Relaxed structures from a DFT study of Li on Ge's site in GeO2 (P42/mnm)

They can include metastable forms and reference structures, such as a clean host or a free molecule. Learned potentials proposed many of the starting structures, and made any amorphous part.

A periodic cell (Ge31LiO64, charge -3), relaxed in r2SCAN:
96
Lattice="0 8.8233 -5.7402 8.8233 0 -5.7402 -8.8233 0 -5.7402" pbc="T T T"
O 0.89 7.932 -15.731
O -1.359 7.467 -14.347
O 0.848 3.562 -12.919
O -0.859 5.279 -12.915
Ge -2.207 6.618 -12.928
Ge 2.198 6.625 -12.919
O -3.547 7.965 -12.915
O 0.855 7.967 -12.917
O 5.261 7.975 -12.92
Li 0.004 0.011 -11.478
O -1.372 3.094 -11.482
Ge -0.011 4.397 -11.482
O -3.062 5.762 -11.482
O 1.345 5.755 -11.482
O -5.731 7.454 -11.482
O -1.354 7.472 -11.481
O 3.068 7.479 -11.482
Ge -4.427 8.814 -11.482
Ge 2.182 2.184 -10.078
Ge 6.64 6.641 -10.079
O -0.891 0.893 -9.991
Ge -2.157 2.157 -10.041
O -3.55 3.549 -10.046
O 0.847 3.561 -10.044
O 5.272 3.55 -10.044
O -5.275 5.276 -10.046
O -0.859 5.279 -10.049
O 3.55 5.275 -10.044
Ge -2.207 6.618 -10.035
Ge 2.198 6.626 -10.045
Ge -6.668 6.668 -10.041
O -3.547 7.965 -10.049
O 0.855 7.968 -10.046
O 5.261 7.975 -10.044
Ge -0.001 0 -8.704
O -3.102 1.368 -8.594
O 1.358 1.358 -8.607
O 5.721 1.369 -8.629
O -5.761 3.064 -8.597
O -1.369 3.104 -8.595
O 3.062 3.064 -8.626
O 7.454 3.104 -8.629
Ge -4.412 4.412 -8.616
Ge -0.001 4.412 -8.612
Ge 4.411 4.413 -8.608
O -7.455 5.722 -8.595
O 1.368 5.721 -8.629
O -3.063 5.761 -8.597
O 5.76 5.761 -8.626
O -5.722 7.457 -8.595
O -1.359 7.467 -8.616
O 3.102 7.457 -8.629
O -5.262 0.85 -7.18
O -0.856 0.857 -7.177
O 3.546 0.86 -7.175
Ge -2.199 2.199 -7.179
Ge 2.205 2.207 -7.188
Ge 6.666 2.157 -7.183
O -3.551 3.55 -7.179
O 0.858 3.546 -7.175
O 5.274 3.549 -7.178
O -5.274 5.274 -7.18
O -0.848 5.263 -7.18
O 3.549 5.276 -7.178
Ge 2.155 6.668 -7.183
O 0.89 7.932 -7.233
Ge -6.641 2.184 -7.145
Ge -2.183 6.642 -7.145
Ge -0.001 0.001 -5.741
Ge 4.427 0.011 -5.742
O -3.069 1.346 -5.742
O -7.437 1.387 -5.742
O 1.352 1.353 -5.741
O 5.73 1.372 -5.742
O -5.731 3.095 -5.741
O -1.346 3.07 -5.742
O 3.061 3.063 -5.742
Ge -4.412 4.412 -5.742
Ge 0.01 4.428 -5.742
Ge 4.411 4.412 -5.741
O -3.095 5.73 -5.742
O 1.371 5.73 -5.742
O -1.388 7.439 -5.741
O -5.262 0.85 -4.304
O -0.856 0.858 -4.306
O 3.545 0.86 -4.309
Ge -2.199 2.2 -4.305
Ge 2.206 2.207 -4.295
O 0.857 3.546 -4.309
O -0.849 5.263 -4.304
Ge -4.412 0.001 -2.872
Ge 4.411 0.001 -2.872
O 1.358 1.359 -2.876
Ge -0.001 4.413 -2.871
Ge -0.001 0.001 -2.778
O -0.891 0.893 -1.492

A periodic cell (Ge31LiO64, charge -1, atomic moments summing to 1.7 μB), relaxed in r2SCAN with forces of up to 0.12 eV/Å left:
96
Lattice="0 8.8233 -5.7402 8.8233 0 -5.7402 -8.8233 0 -5.7402" pbc="T T T"
O 0.889 7.934 -15.742
O -1.35 7.475 -14.36
Ge 0.002 8.822 -14.402
O 0.852 3.559 -12.916
O -0.86 5.277 -12.918
Ge -2.206 6.619 -12.922
Ge 2.2 6.624 -12.915
O -3.548 7.965 -12.918
O 0.858 7.966 -12.916
O 5.264 7.972 -12.916
Li 0.003 0.008 -11.48
O -1.36 3.081 -11.482
Ge -0.005 4.41 -11.482
O -3.065 5.76 -11.482
O 1.345 5.758 -11.482
O -5.744 7.465 -11.482
O -1.35 7.475 -11.482
O 3.066 7.479 -11.482
Ge -4.415 8.82 -11.482
Ge 2.197 2.198 -10.069
Ge 6.626 6.627 -10.069
O -0.89 0.891 -10.001
Ge -2.19 2.191 -10.042
O -3.554 3.553 -10.045
O 0.851 3.559 -10.047
O 5.272 3.552 -10.044
O -5.273 5.273 -10.046
O -0.859 5.277 -10.046
O 3.55 5.274 -10.044
Ge -6.637 6.638 -10.041
Ge -2.206 6.618 -10.041
Ge 2.199 6.625 -10.049
O -3.548 7.965 -10.046
O 0.856 7.967 -10.046
O 5.264 7.972 -10.047
O 1.349 1.35 -8.62
O -3.088 1.361 -8.602
O 5.734 1.361 -8.623
O -5.762 3.063 -8.604
O -1.361 3.089 -8.602
O 3.061 3.063 -8.62
O 7.463 3.089 -8.623
Ge -4.413 4.414 -8.611
Ge 0 4.412 -8.611
Ge 4.412 4.412 -8.612
O -7.464 5.736 -8.601
O 1.36 5.736 -8.622
O -3.062 5.763 -8.604
O 5.761 5.763 -8.62
O -5.736 7.464 -8.601
O -1.35 7.475 -8.604
O 3.087 7.464 -8.622
O -5.265 0.853 -7.176
O -0.858 0.858 -7.178
O 3.547 0.86 -7.177
Ge -6.627 2.198 -7.154
Ge -2.2 2.201 -7.175
Ge 2.205 2.206 -7.183
Ge 6.636 2.187 -7.183
O 0.858 3.547 -7.177
O -3.551 3.551 -7.18
O 5.271 3.552 -7.178
O -5.274 5.274 -7.179
O -0.852 5.266 -7.177
O 3.552 5.272 -7.178
Ge -2.198 6.627 -7.155
Ge 2.188 6.635 -7.182
O 0.889 7.934 -7.223
Ge -0.001 0.001 -5.742
Ge 4.414 0.005 -5.742
O -3.067 1.346 -5.742
O -7.447 1.377 -5.741
O 1.35 1.351 -5.741
O 5.743 1.361 -5.741
O -5.737 3.088 -5.741
O -1.346 3.067 -5.742
O 3.063 3.065 -5.742
Ge -4.412 4.413 -5.742
Ge 0.004 4.415 -5.742
Ge 4.411 4.412 -5.742
O -3.087 5.737 -5.741
O 1.359 5.744 -5.742
O -1.376 7.449 -5.742
O -5.265 0.853 -4.307
O -0.859 0.859 -4.307
O 3.546 0.859 -4.306
Ge -2.201 2.201 -4.309
Ge 2.205 2.206 -4.3
O 0.858 3.548 -4.306
O -0.853 5.266 -4.307
Ge -4.412 0.001 -2.871
Ge 4.411 0.001 -2.871
O 1.348 1.349 -2.863
Ge -0.001 4.412 -2.871
Ge -0.004 0.003 -2.821
O -0.89 0.891 -1.482

A periodic cell (Ge31LiO64, charge +1), relaxed in r2SCAN with forces of up to 0.22 eV/Å left:
96
Lattice="0 8.8233 -5.7402 8.8233 0 -5.7402 -8.8233 0 -5.7402" pbc="T T T"
O 0.539 8.278 -15.826
O 1.296 5.844 -14.39
O 2.98 7.527 -14.39
O -1.345 7.48 -14.309
O 0.874 3.591 -12.93
O -0.869 5.263 -12.904
Ge -2.216 6.61 -12.905
Ge 2.206 6.618 -12.91
O -3.562 7.957 -12.904
O 5.233 7.95 -12.929
O 0.868 7.955 -12.824
O -1.324 3.023 -11.456
Ge 0.009 4.412 -11.479
Ge 4.411 4.413 -11.472
O -3.074 5.751 -11.473
O 1.347 5.758 -11.481
O -5.802 7.502 -11.456
O -1.355 7.471 -11.46
O 3.065 7.477 -11.481
Ge 4.412 8.814 -11.479
O -0.54 0.534 -10.089
Ge 2.198 2.201 -10.062
Ge -2.321 2.321 -10.064
Ge -6.506 6.506 -10.064
Ge 6.623 6.626 -10.062
O -3.587 3.587 -10.046
O 0.871 3.555 -10.049
O 5.272 3.551 -10.042
O -5.239 5.24 -10.046
O -0.874 5.245 -10.042
O 3.55 5.274 -10.042
Ge -2.211 6.614 -10.035
Ge 2.208 6.615 -10.046
O -3.582 7.951 -10.042
O 0.863 7.96 -10.018
O 5.268 7.952 -10.049
O -2.982 1.299 -8.65
O -1.3 2.983 -8.65
Ge 4.406 0.02 -8.615
O 1.343 1.344 -8.57
O 5.727 1.365 -8.624
O -5.749 3.076 -8.608
O 3.061 3.063 -8.611
O 7.459 3.096 -8.624
Ge -4.413 4.413 -8.582
Ge 0.018 4.409 -8.615
Ge 4.41 4.413 -8.616
Ge 8.804 4.417 -8.615
O -3.076 5.749 -8.607
O 1.364 5.728 -8.624
O 5.76 5.762 -8.612
O -1.363 7.463 -8.609
O 3.095 7.46 -8.624
Ge 4.415 8.806 -8.615
Ge 0 0.001 -8.407
O 0.893 7.93 -7.263
O -5.235 0.875 -7.19
O 3.56 0.869 -7.164
Ge -6.613 2.212 -7.163
Ge -2.208 2.208 -7.17
Ge 2.213 2.216 -7.164
Ge 6.652 2.171 -7.192
O -3.541 3.541 -7.191
O 5.282 3.541 -7.175
O 0.865 3.561 -7.165
O -0.874 5.236 -7.19
O -5.285 5.285 -7.191
O 3.539 5.284 -7.175
Ge -2.211 6.614 -7.163
Ge 2.168 6.655 -7.194
O -0.87 0.871 -7.084
O -7.439 1.384 -5.757
Ge 4.41 4.413 -5.78
O -1.382 7.441 -5.757
Ge -4.414 0.012 -5.739
Ge -0.001 0.001 -5.652
O -3.067 1.348 -5.741
O 5.8 1.324 -5.715
O 1.353 1.355 -5.72
O -5.729 3.097 -5.745
O -1.348 3.067 -5.741
O 3.071 3.074 -5.734
Ge -0.011 4.414 -5.74
O -3.096 5.729 -5.745
O 1.323 5.801 -5.716
O -5.269 0.874 -4.309
O -0.865 0.866 -4.278
O 3.579 0.875 -4.302
Ge -2.21 2.21 -4.306
Ge 2.209 2.211 -4.295
O 0.872 3.581 -4.302
O -0.874 5.269 -4.309
O 1.36 1.362 -2.868
Ge -0.001 0 -2.817
O -0.895 0.895 -1.522
Li 0.01 0.007 -0.259

A periodic cell (Ge31LiO64, charge -2, atomic moments summing to 0.9 μB), relaxed in r2SCAN with forces of up to 0.12 eV/Å left:
96
Lattice="0 8.8233 -5.7402 8.8233 0 -5.7402 -8.8233 0 -5.7402" pbc="T T T"
O 0.889 7.938 -15.741
O -1.353 7.473 -14.354
O 0.854 3.564 -12.918
O -0.856 5.281 -12.919
Ge -2.204 6.621 -12.926
Ge 2.2 6.628 -12.919
O -3.545 7.968 -12.919
O 0.857 7.97 -12.92
O 5.265 7.975 -12.919
O -1.365 3.093 -11.484
Ge -0.007 4.408 -11.483
O -3.061 5.763 -11.484
O 1.347 5.76 -11.484
O -5.735 7.462 -11.484
O -1.35 7.477 -11.484
O 3.068 7.484 -11.484
Ge -4.418 8.819 -11.485
Ge 2.193 2.195 -10.073
Ge 6.633 6.635 -10.073
O -0.886 0.894 -10.001
Ge -2.168 2.175 -10.044
O -3.549 3.553 -10.048
O 0.853 3.562 -10.049
O 5.275 3.554 -10.047
O -5.271 5.278 -10.047
O -0.856 5.282 -10.049
O 3.553 5.278 -10.047
Ge -2.204 6.622 -10.041
Ge 2.201 6.628 -10.049
Ge -6.651 6.657 -10.044
O -3.546 7.968 -10.049
O 0.858 7.97 -10.047
O 5.264 7.974 -10.049
Ge 0.001 0.004 -8.687
O -3.093 1.366 -8.601
O 1.357 1.357 -8.614
O 5.731 1.367 -8.628
O -5.759 3.067 -8.604
O -1.363 3.1 -8.6
O 3.064 3.068 -8.624
O 7.461 3.099 -8.628
Ge -4.41 4.415 -8.616
Ge 0.002 4.415 -8.614
Ge 4.413 4.416 -8.612
O -7.458 5.732 -8.601
O 1.367 5.731 -8.628
O -3.06 5.764 -8.604
O 5.763 5.764 -8.623
O -5.728 7.465 -8.6
O -1.354 7.474 -8.614
O 3.096 7.465 -8.628
O -5.261 0.857 -7.179
O -0.854 0.861 -7.18
O 3.55 0.863 -7.179
Ge -6.63 2.196 -7.154
Ge -2.198 2.203 -7.18
Ge 2.207 2.209 -7.187
Ge 6.654 2.175 -7.183
O 0.86 3.55 -7.179
O -3.549 3.554 -7.181
O 5.274 3.553 -7.18
O -5.271 5.278 -7.181
O -0.849 5.269 -7.179
O 3.552 5.278 -7.18
Ge -2.189 6.636 -7.155
Ge 2.172 6.657 -7.184
O 0.889 7.937 -7.227
Ge 0.002 0.004 -5.743
Ge 4.421 0.012 -5.744
Li 8.818 0.004 -5.741
O -3.065 1.348 -5.744
O -7.445 1.38 -5.744
O 1.353 1.354 -5.744
O 5.738 1.369 -5.743
O -5.733 3.094 -5.743
O -1.343 3.071 -5.745
O 3.064 3.068 -5.744
Ge -4.41 4.416 -5.744
Ge 0.01 4.423 -5.745
Ge 4.413 4.415 -5.744
O -3.087 5.738 -5.744
O 1.368 5.739 -5.744
O -1.376 7.451 -5.743
O -5.261 0.857 -4.31
O -0.854 0.862 -4.307
O 3.549 0.863 -4.309
Ge -2.197 2.203 -4.31
Ge 2.207 2.209 -4.301
O 0.859 3.55 -4.309
O -0.85 5.267 -4.31
Ge -4.41 0.004 -2.874
Ge 4.413 0.004 -2.874
O 1.357 1.358 -2.873
Ge 0.001 4.415 -2.874
Ge 0.002 0.004 -2.8
O -0.887 0.894 -1.488

A periodic cell (Ge31LiO64, atomic moments summing to 0.9 μB), relaxed in r2SCAN with forces of up to 0.29 eV/Å left:
96
Lattice="0 8.8233 -5.7402 8.8233 0 -5.7402 -8.8233 0 -5.7402" pbc="T T T"
O 0.543 8.275 -15.82
O 1.297 5.843 -14.39
O 2.98 7.526 -14.39
O -1.346 7.479 -14.305
O 0.871 3.593 -12.931
O -0.868 5.264 -12.903
Ge -2.216 6.609 -12.906
Ge 2.206 6.617 -12.91
O -3.561 7.958 -12.903
O 5.232 7.953 -12.931
O 0.868 7.955 -12.823
O -1.326 3.025 -11.455
Ge 0.01 4.408 -11.479
Ge 4.411 4.413 -11.471
O -3.074 5.752 -11.473
O 1.348 5.757 -11.482
O -5.8 7.499 -11.455
O -1.355 7.47 -11.461
O 3.066 7.476 -11.482
Ge 4.415 8.814 -11.479
O -0.545 0.541 -10.083
Ge 2.196 2.198 -10.067
Ge -2.319 2.319 -10.065
Ge -6.508 6.508 -10.066
Ge 6.626 6.628 -10.066
O -3.585 3.585 -10.046
O 0.868 3.555 -10.048
O 5.271 3.552 -10.043
O -5.24 5.241 -10.046
O -0.874 5.244 -10.044
O 3.551 5.273 -10.043
Ge -2.21 6.615 -10.032
Ge 2.209 6.615 -10.044
O -3.582 7.951 -10.044
O 0.863 7.96 -10.018
O 5.268 7.955 -10.048
Ge 4.41 0.024 -8.615
O -2.982 1.3 -8.65
O 1.344 1.345 -8.566
O 5.722 1.37 -8.626
O -1.3 2.983 -8.65
O -5.748 3.078 -8.607
O 3.06 3.063 -8.613
O 7.454 3.101 -8.626
Ge -4.413 4.413 -8.584
Ge 0.022 4.412 -8.616
Ge 4.411 4.413 -8.616
Ge 8.8 4.413 -8.615
O -3.077 5.748 -8.606
O 1.369 5.723 -8.627
O 5.761 5.763 -8.612
O -1.366 7.46 -8.614
O 3.1 7.455 -8.627
Ge 4.412 8.802 -8.615
Ge -0.001 0.001 -8.408
O 0.892 7.93 -7.261
O -5.233 0.873 -7.192
O 3.559 0.868 -7.163
Ge -6.62 2.205 -7.163
Ge -2.208 2.208 -7.17
Ge 2.214 2.216 -7.166
Ge 6.664 2.159 -7.196
O -3.54 3.541 -7.193
O 5.283 3.54 -7.174
O 0.864 3.56 -7.163
O -0.871 5.234 -7.191
O -5.285 5.285 -7.193
O 3.539 5.285 -7.174
Ge -2.204 6.62 -7.163
Ge 2.157 6.666 -7.197
O -0.87 0.871 -7.083
O -7.437 1.387 -5.756
Ge 4.41 4.413 -5.782
O -1.386 7.438 -5.755
Ge -4.418 0.012 -5.739
O -3.068 1.35 -5.742
O 5.797 1.327 -5.715
O 1.353 1.355 -5.72
O -5.728 3.098 -5.749
O -1.35 3.068 -5.742
O 3.071 3.074 -5.733
Ge -0.012 4.417 -5.739
O -3.097 5.728 -5.749
O 1.326 5.798 -5.715
Ge -0.001 0.001 -5.648
O -5.27 0.871 -4.307
O -0.865 0.865 -4.278
O 3.579 0.874 -4.303
Ge -2.21 2.211 -4.304
Ge 2.208 2.21 -4.292
O 0.872 3.581 -4.303
O -0.871 5.27 -4.308
O 1.363 1.365 -2.873
Ge -0.001 0 -2.804
O -0.895 0.894 -1.52
Li 0.007 0.007 -0.252

A periodic cell (Ge31LiO64, atomic moments summing to 2.6 μB), relaxed in r2SCAN with forces of up to 0.20 eV/Å left:
96
Lattice="0 8.8233 -5.7402 8.8233 0 -5.7402 -8.8233 0 -5.7402" pbc="T T T"
O 0.89 7.935 -15.741
O -1.343 7.48 -14.365
O 0.851 3.556 -12.916
O -0.859 5.278 -12.919
Ge -2.207 6.617 -12.921
Ge 2.202 6.622 -12.913
O -3.546 7.966 -12.919
O 0.859 7.965 -12.916
O 5.266 7.973 -12.917
Li 0.001 0.006 -11.481
O 1.372 1.375 -11.478
O -1.356 3.074 -11.481
Ge -0.003 4.411 -11.482
O -3.065 5.76 -11.482
O 1.346 5.757 -11.482
O -5.75 7.469 -11.482
O -1.349 7.476 -11.482
O 3.066 7.478 -11.482
Ge -4.413 8.822 -11.482
Ge 2.201 2.203 -10.069
Ge 2.201 6.621 -10.051
Ge 6.622 6.625 -10.071
O -0.891 0.89 -10
Ge -2.203 2.204 -10.042
O -3.555 3.555 -10.045
O 0.851 3.558 -10.046
O 5.273 3.552 -10.043
O -5.27 5.269 -10.045
O -0.859 5.278 -10.045
O 3.551 5.274 -10.043
Ge -6.619 6.622 -10.043
Ge -2.207 6.617 -10.044
O -3.547 7.965 -10.045
O 0.859 7.965 -10.049
O 5.267 7.973 -10.047
Ge -0.001 0.003 -8.642
O 1.344 1.345 -8.624
O -3.083 1.359 -8.604
O 5.74 1.36 -8.62
O -5.764 3.06 -8.603
O -1.359 3.084 -8.604
O 3.06 3.062 -8.62
O 7.465 3.082 -8.62
Ge -4.413 4.412 -8.611
Ge 0 4.413 -8.611
Ge 4.411 4.413 -8.612
O -7.467 5.744 -8.604
O 1.358 5.741 -8.62
O -3.061 5.764 -8.604
O 5.763 5.765 -8.621
O -5.741 7.466 -8.604
O -1.346 7.48 -8.6
O 3.082 7.466 -8.62
O -5.268 0.852 -7.176
O -0.86 0.861 -7.175
O 3.546 0.86 -7.178
Ge -6.623 2.2 -7.152
Ge -2.203 2.204 -7.173
Ge 2.207 2.208 -7.18
Ge 6.618 2.203 -7.18
O 0.858 3.547 -7.178
O -3.551 3.551 -7.18
O 5.269 3.556 -7.178
O -5.274 5.274 -7.181
O -0.852 5.268 -7.177
O 3.554 5.271 -7.178
Ge -2.202 6.622 -7.155
Ge 2.201 6.622 -7.181
O 0.89 7.936 -7.223
Ge 0 0.001 -5.742
Ge 4.412 0.004 -5.742
O -3.068 1.347 -5.742
O 1.348 1.349 -5.741
O 5.748 1.356 -5.741
O -5.736 3.088 -5.741
O -1.347 3.068 -5.742
O 3.064 3.065 -5.741
Ge -4.412 4.413 -5.742
Ge 0.002 4.414 -5.742
Ge 4.411 4.412 -5.742
O -3.088 5.737 -5.742
O 1.355 5.751 -5.742
O -1.373 7.45 -5.745
O -5.267 0.853 -4.306
O -0.86 0.86 -4.308
O 3.545 0.859 -4.304
Ge -2.204 2.203 -4.312
Ge 2.206 2.208 -4.301
O 0.858 3.548 -4.304
O -0.852 5.268 -4.307
Ge -4.412 0.001 -2.871
Ge 4.411 0.001 -2.871
O 1.342 1.345 -2.858
Ge -0.001 4.412 -2.871
Ge -0.001 -0.001 -2.841
O -0.891 0.89 -1.483

A periodic cell (Ge77LiO156, charge -3), relaxed in r2SCAN:
234
Lattice="0 13.235 2.8701 -13.235 0 2.8701 8.8233 4.4117 11.4803" pbc="T T T"
O -5.288 0.855 1.433
Ge -2.153 2.154 1.441
O -0.855 5.289 1.433
O -0.893 0.894 1.496
Li -13.233 0.006 2.872
O -11.841 1.394 2.87
O -7.48 1.351 2.873
O -3.113 1.377 2.893
O 1.363 1.363 2.872
O -10.13 3.106 2.87
O -5.758 3.063 2.876
O -1.377 3.114 2.893
Ge -8.82 4.415 2.87
Ge -4.4 4.4 2.869
Ge -0.01 4.413 2.869
O -7.473 5.762 2.87
O -3.063 5.758 2.876
O 1.351 5.756 2.874
O -5.762 7.473 2.87
O -1.351 7.48 2.873
Ge -4.415 8.82 2.87
Ge 0.008 8.841 2.871
O -3.105 10.129 2.87
O -1.394 11.842 2.87
O -9.657 0.861 4.315
Ge -11.049 2.188 4.271
Ge -6.623 2.206 4.308
Ge -2.197 2.197 4.299
Ge 2.205 2.206 4.285
O -12.377 3.578 4.314
O -7.945 3.569 4.312
O -3.557 3.557 4.323
O 0.859 3.563 4.308
O -9.667 5.292 4.308
O -5.271 5.271 4.306
O -0.852 5.286 4.312
Ge -11.032 6.616 4.303
Ge -6.622 6.622 4.309
Ge -2.205 6.623 4.308
Ge 2.202 6.621 4.303
O -3.569 7.945 4.312
O 0.853 7.947 4.306
O -7.969 7.969 4.307
O -9.69 9.69 4.299
O -5.292 9.667 4.308
O -0.86 9.657 4.315
Ge -6.616 11.032 4.303
Ge -2.187 11.049 4.272
O -3.578 12.377 4.314
O 0.892 12.343 4.366
Ge 0 13.235 5.64
O -10.166 3.071 5.725
O -5.758 3.063 5.747
O -1.352 3.069 5.744
O 3.063 3.063 5.73
Ge -8.831 4.408 5.737
Ge -4.415 4.415 5.75
Ge -0.003 4.413 5.739
O -7.476 5.76 5.744
O -3.063 5.758 5.747
O 1.347 5.756 5.742
O -10.173 7.477 5.74
O -5.76 7.476 5.745
O -1.35 7.474 5.75
O 3.06 7.473 5.741
Ge -8.846 8.846 5.74
Ge -4.409 8.831 5.736
Ge 0.007 8.825 5.74
O -11.864 10.14 5.741
O -7.477 10.173 5.74
O -3.071 10.166 5.725
O -10.141 11.864 5.741
O -5.756 11.884 5.744
O -1.363 11.872 5.743
Ge -8.842 13.226 5.74
Ge -4.413 13.245 5.739
O 1.376 10.122 5.763
Ge -6.618 2.208 7.182
Ge -2.206 2.206 7.175
O -7.966 3.556 7.177
O -3.557 3.557 7.188
O 0.859 3.554 7.172
O 5.26 3.55 7.171
O -9.683 5.272 7.175
O -5.27 5.27 7.187
O -0.857 5.271 7.178
O 3.537 5.261 7.17
Ge -6.623 6.623 7.177
Ge -2.207 6.618 7.182
Ge 2.205 6.617 7.175
O 0.849 7.948 7.181
O -7.971 7.971 7.172
O -3.556 7.966 7.176
O -9.692 9.692 7.18
O -5.272 9.683 7.175
O -0.861 9.672 7.18
O 3.556 9.679 7.193
Ge -6.621 11.033 7.173
Ge -2.206 11.03 7.155
Ge 2.197 11.037 7.17
Ge -11.083 11.083 7.181
O -7.947 12.382 7.176
O -3.563 12.376 7.179
O 0.858 12.377 7.166
O -5.286 14.088 7.183
O -0.858 14.093 7.167
O -5.765 3.059 8.616
O -1.343 3.06 8.607
O 3.062 3.062 8.601
Ge -8.825 4.413 8.61
Ge -4.413 4.413 8.645
Ge 0.001 4.409 8.611
Ge 4.413 4.418 8.61
O -7.481 5.762 8.607
O -3.059 5.764 8.616
O 1.345 5.758 8.609
O 5.711 5.787 8.588
O -5.763 7.482 8.607
O -1.348 7.475 8.62
O 3.062 7.472 8.61
Ge -8.838 8.838 8.607
Ge -4.413 8.826 8.609
Ge 0.002 8.821 8.611
Ge 4.426 8.809 8.614
O -7.474 10.175 8.611
O -3.063 10.172 8.601
O 1.351 10.165 8.613
O -10.122 11.86 8.633
O -5.757 11.889 8.612
O -1.353 11.882 8.605
O 3.07 11.884 8.613
Ge -8.825 13.229 8.61
Ge -4.413 13.238 8.609
Ge 0.001 13.234 8.576
Ge 4.413 13.233 8.611
O -7.474 14.585 8.62
O -3.068 14.587 8.614
O 1.353 14.587 8.605
O 0.874 3.559 10.038
O -0.849 5.271 10.042
O 3.536 5.265 10.044
Ge 2.209 6.614 10.047
Ge 6.671 6.564 10.039
O -7.968 7.968 10.028
O -3.55 7.975 10.04
O 0.86 7.964 10.045
O 5.28 7.955 10.04
O -5.261 9.699 10.039
O -0.856 9.681 10.044
O 3.559 9.676 10.048
Ge -6.616 11.03 10.045
Ge -2.204 11.029 10.039
Ge 2.211 11.024 10.043
O -3.555 12.376 10.042
O 0.858 12.377 10.034
O 5.271 12.375 10.045
O -9.671 14.097 10.05
O -5.27 14.092 10.049
O -0.855 14.09 10.033
O 3.555 14.091 10.044
Ge 2.207 15.439 10.038
O -3.554 3.554 10.054
O -5.27 5.27 10.055
Ge -6.609 6.609 10.051
Ge -2.205 6.617 10.065
O -7.949 12.386 10.051
Ge 0.001 4.402 11.481
Ge 4.43 4.421 11.48
O -3.048 5.774 11.478
O 1.345 5.762 11.477
O 5.729 5.783 11.48
O -5.787 7.525 11.457
O -1.341 7.481 11.495
O 3.066 7.474 11.481
O 7.452 7.507 11.48
Ge -4.418 8.822 11.48
Ge -0.003 8.816 11.484
Ge 4.435 8.801 11.481
O -7.472 10.173 11.48
O -3.061 10.172 11.471
O 1.348 10.17 11.476
O 5.762 10.169 11.481
O -5.758 11.891 11.479
O -1.348 11.889 11.474
O 3.065 11.887 11.476
Ge -4.409 13.234 11.482
Ge 0.003 13.232 11.471
Ge 4.42 13.239 11.484
O -7.475 14.583 11.49
O -3.06 14.578 11.477
O 1.347 14.584 11.473
O 5.754 14.576 11.496
Ge -4.412 4.411 11.581
O -5.304 5.305 12.855
O -0.834 5.27 12.906
Ge -2.224 6.598 12.949
Ge 2.205 6.615 12.918
O -3.551 7.99 12.906
O 0.881 7.98 12.912
O 5.279 7.957 12.921
O -5.264 9.7 12.914
O -0.842 9.702 12.909
O 3.558 9.678 12.913
Ge -6.614 11.026 12.917
Ge -2.206 11.024 12.912
Ge 2.211 11.025 12.912
Ge 6.62 11.031 12.918
O -3.56 12.361 12.908
O 0.86 12.376 12.915
O 5.255 12.355 12.912
O -5.271 14.084 12.912
O -0.854 14.09 12.898
O 3.533 14.078 12.909
O 7.965 14.069 12.907
Ge -6.617 15.441 12.936
Ge -2.215 15.45 12.921
Ge 2.211 15.441 12.913
Ge 6.638 15.459 12.95
O 5.246 16.786 12.906
Ge -4.42 8.806 14.35
O -3.061 10.167 14.348
O -5.762 11.891 14.347
O -1.349 11.889 14.345
O -3.034 14.533 14.328
O 1.346 14.584 14.345
O -5.774 16.284 14.348
O -1.299 16.269 14.328
O 3.068 16.296 14.348
Ge -4.402 13.234 14.352
Ge -0.012 13.246 14.352
O -3.518 16.753 15.725
O -3.557 12.358 15.787
Ge -2.258 15.492 15.78
O 0.877 16.792 15.787
